DFT results

Calculations on AuBiS2 (R-3m) with DFT-LDA (remark: without LO-TO splitting) yield a highest-frequency Γ mode without LO–TO splitting of 407 cm^-1.
With r2SCAN meta-GGA, we obtain for Hf2Zr4Ga3O3 (P1) a calculated bandgap energy of 0.00 eV.
With DFT (PBEsol), we obtain for C7Ge3Si4 (#160) a formation energy of 0.02 eV/atom.
With HSE12, we obtain for Mn2FeIn (F-43m) (remark: not the ground state) a calculated bandgap energy of 0.00 eV.
Calculations on Cd4S2Te3Zn (#160) with DFT (PBEsol) yield a minimum optical phonon frequency ω_min at the Γ point (imaginary modes negative) of 21.45 cm^-1.
With HSE06 hybrid DFT, we obtain for Al3Ga2Sb5 (#8) a calculated bandgap energy of 1.43 eV.
With HSE06 hybrid DFT, we obtain for Au3H3La3P2Sb (#146) a D_calc of 8.801 g cm⁻³, a mean NN distance of 2.178 angstrom, an a of 7.511 angstrom, a c of 13.84 angstrom and an avg. NN distance at the P site (3 neighbors) of 2.487 angstrom.
With r2SCAN meta-GGA, we obtain for TiNb2Au9 (P-3m1) a cell volume per atom of 17.9 A^3/atom.
With DFT-LDA, we obtain for B2 CuPd (#221) a cell volume per atom of 12.6 A^3/atom. Experiment gives CuPd (Pm-3m) a volume of 13.34 Å³/atom (diffraction).
Calculations on Co2NiSi3P6 (C2) (at 8 GPa) with MACE-MPA-0 (machine-learned potential) yield a minimum optical phonon frequency ω_min at the Γ point (imaginary modes negative) of 59.59 cm^-1.
With HSE06 hybrid DFT, we obtain for AsOYZn (#166) a cell volume per atom of 17.5 A^3/atom.
With r2SCAN meta-GGA, we obtain for Ga2O3 (#62) (remark: doubtful: the cells may differ in a second way, such as a distortion that only some of them made, so their differences needn't come from the stated change) an average electronic part of the relative permittivity of 3.550. Measurements on Ga2O3 (β, C2/m) find an electronic permittivity of 3.6.
With DFT-LDA, we obtain for NbHfS4 (P-6m2) a minimum optical phonon frequency ω_min at the Γ point (imaginary modes negative) of 24.14 cm^-1.
With MACE-MPA-0 (machine-learned potential), we obtain for PtTaTiW (#99) a bulk modulus B0 of 216 GPa.
With vdW-DF-C09, we obtain for SrLa2Al2 (Cmmm) a cell volume per atom of 32.4 A^3/atom.
With r2SCAN meta-GGA, we obtain for Ag2HgBr2I2 (P1) (+1.5% biaxial strain in the (010) plane) a minimum optical phonon frequency ω_min at the Γ point (imaginary modes negative) of 21.92 cm^-1, an average electronic part of the relative permittivity of 4.538 and a long-wavelength index of refraction (isotropic average) of 2.130.
Calculations on SrAuPtSi2 (I-4m2) (on the lattice of SrAuCuSi2) with DFT (PBEsol) yield a room-temperature resistivity of 27.9 uOhm cm.
Calculations on ZrPtZn (P-62m) (on the lattice of ZrPtAl) with WC yield a calculated bandgap energy of 0.00 eV.
Calculations on BiI6K2Li (#146) with DFT (PBEsol) yield a minimum optical phonon frequency ω_min at the Γ point (imaginary modes negative) of 25.67 cm^-1, an average electronic part of the relative permittivity of 4.788, a long-wavelength index of refraction (isotropic average) of 2.188 and a signed birefringence (nε − nω) of 0.064.
Calculations on AsFSe (#11) with HSE06+D3(BJ) yield a bulk modulus B0 of 21 GPa.
With r2SCAN meta-GGA, we obtain for MgTe3Zn2 (#20) a cell volume per atom of 30.3 A^3/atom.
Calculations on As2GaIn (#8) (+1.5% biaxial strain in the (001) plane, other dimensions held) with MACE-MPA-0 (machine-learned potential) yield a minimum optical phonon frequency ω_min at the Γ point (imaginary modes negative) of 49.27 cm^-1.
Calculations on CdO2Rb2 (#139) with r2SCAN meta-GGA yield an a of 4.106 angstrom, a c of 14.51 angstrom, a D_calc of 4.281 g cm⁻³ and a mean NN distance of 2.307 angstrom.
With r2SCAN meta-GGA, we obtain for Ge2HfO8Ti (#82) (at 8 GPa) a cell volume per atom of 9.6 A^3/atom.
With DFT (PBEsol), we obtain for CdPb2SnTe4 (#166) a formation energy of -0.32 eV/atom.
With BLYP, we obtain for Ag2Cu3Pt (#10) a cell volume per atom of 15.4 A^3/atom.
With r2SCAN meta-GGA, we obtain for Cu2MgS2 (#166) (remark: without LO-TO splitting) a highest-frequency Γ mode without LO–TO splitting of 343 cm^-1.
Calculations on Cd4Se5Zn (#119) with PET-OMat-S+D3(BJ) (machine-learned potential) yield a bulk modulus B0 of 52 GPa.
Calculations on BGa3P4 (#25) with QSGW yield a calculated direct band gap of 1.777 eV.
Calculations on chalcopyrite As2BeSi (#122) with MN15-L yield a calculated direct band gap of 1.419 eV.
Calculations on MoPt2-type VPt2 (Immm) with MEAM (force field) (remark: without LO-TO splitting) yield a highest-frequency Γ mode without LO–TO splitting of 271 cm^-1.
With PET-MAD-S 1.6+D3(BJ) (machine-learned potential), we obtain for Cl3IPt (#12) (remark: doubtful) a minimum optical phonon frequency ω_min at the Γ point (imaginary modes negative) of 52.24 cm^-1.